Calculated properties

Task: estimate the WC result for Pb₂ZnS₂Se in Cmc2₁ (-0.5% biaxial strain in the (001) plane).
Answer: calculated minimum direct band gap 1.504 eV

Q: What does DFT (r2SCAN) give for SnNb₂O₆ in C2/c (-3.6% uniaxial strain along [100])?
A: The calculated minimum direct band gap is 1.972 eV.

Q: What does r²SCANh give for C5H10N2Se2 in C2/c?
A: The calculated minimum direct band gap is 3.591 eV.

Q: What does TASK give for HfZrTiSe₆ in P312 (+1.5% biaxial strain in the (0001) plane)?
A: The calculated minimum direct band gap is 1.236 eV.

Task: estimate the hybrid DFT (HSE06) result for SrTaNO₂ in Pmc2₁.
Answer: calculated minimum direct band gap 2.315 eV and median optical transition energy 8.092 eV
When SrTaNO2 (alloy, I4/mcm) is measured, the band gap is 2.11 eV.

Q: What does DFT (r2SCAN) give for BeCd₃Te₃S in R3m?
A: The calculated minimum direct band gap is 1.458 eV.

Q: What does hybrid DFT (HSE06) give for ordered Mg₀.₄Cd₀.₂Zn₀.₄Se in I4̄m2 (+3.6% uniaxial strain along [100], other dimensions held)?
A: The calculated minimum direct band gap is 2.340 eV, the strain energy per atom is 8.333 meV/atom and the σ_uniaxial (tensile > 0) is 2.981 GPa.

Task: estimate the HSE06+D3 result for C₁₇H₁₅NO₄ in P1 (at 6 GPa).
Answer: calculated minimum direct band gap 3.170 eV

Task: estimate the DSH result for MgZn₂O₃ in P3m1 (+2.4% uniaxial strain along [11-20]).
Answer: calculated minimum direct band gap 4.399 eV
In experiments on MgZn2O3 (alloy, P63mc), the band gap is 3.99 eV (film, optical transmission).

Task: estimate the HSE06@PBE result for NaLaSn₂O₆ in P4/mmm.
Answer: calculated minimum direct band gap 3.957 eV

Q: What does hybrid DFT (HSE06) give for Ba2BiBr in R-3m (-3% biaxial strain in the (0001) plane)?
A: The calculated minimum direct band gap is 1.429 eV, the strain energy per atom is 10.31 meV/atom and the average in-plane normal stress (+ tensile, − compressive) is -1.301 GPa.

Task: estimate the GW (G₀W₀@HSE06) result for InGeS3 in C2/m (at 0.5 GPa).
Answer: calculated minimum direct band gap 2.410 eV

Task: estimate the r²SCAN+rVV10 result for CBr₄ phase II (at 4 GPa).
Answer: calculated minimum direct band gap 2.673 eV

Task: estimate the hybrid DFT (HSE06) result for thortveitite-type Sc₂Ge₂O₇ (at 3 GPa).
Answer: calculated minimum direct band gap 6.526 eV and median optical transition energy 11.34 eV

Q: What does hybrid DFT (HSE06) give for alpha-MoTe₂ (+1.5% biaxial strain in the (11-20) plane, other dimensions held)?
A: The calculated minimum direct band gap is 1.338 eV and the harmonic average of the effective mass of holes over crystal directions is 1.194 m0.
Experimentally, unstrained MoTe2 (P63/mmc) has a smallest direct gap of 1.03 eV (room-temperature photoluminescence).

Task: estimate the r²SCAN+rVV10 result for ordered WSe₀.₇₅Te₁.₂₅ in Cm.
Answer: calculated minimum direct band gap 1.035 eV

Task: estimate the hybrid DFT (HSE06) result for Hf2SiGeO8 in Pmma (remark: doubtful: two programs disagree under PBEsol).
Answer: calculated minimum direct band gap 3.537 eV

Q: What does r²SCAN-L give for ordered Ag₂Sn₀.₅Si₀.₅STe₂ in Cm (+3.6% uniaxial strain along [010], other dimensions held)?
A: The calculated minimum direct band gap is 0.514 eV.

Q: What does hybrid DFT (HSE06) give for La₄NiO₈ in Cmmm?
A: The calculated minimum direct band gap is 2.355 eV and the harmonic average of the effective mass of holes over crystal directions is 3.606 m0.

Q: What does hybrid DFT (HSE06) give for LiNaBi2S4 in P2/m (on the lattice of LiNaBi2Se4)?
A: The calculated minimum direct band gap is 2.231 eV.

Task: estimate the PBE0 result for ZnCd₂Sn₃O₆ in P4mm (at 4 GPa).
Answer: calculated minimum direct band gap 2.156 eV

Q: What does HSE06+D3 give for CS14 in R-3m (at 4 GPa)?
A: The calculated minimum direct band gap is 3.327 eV.

Q: What does DFT (r2SCAN) give for YLuO₃ in Pnma (-1.5% biaxial strain in the (100) plane)?
A: The calculated minimum direct band gap is 5.105 eV.

Task: estimate the hybrid DFT (HSE06) result for Zr2TiS6 in P-31m.
Answer: calculated minimum direct band gap 1.901 eV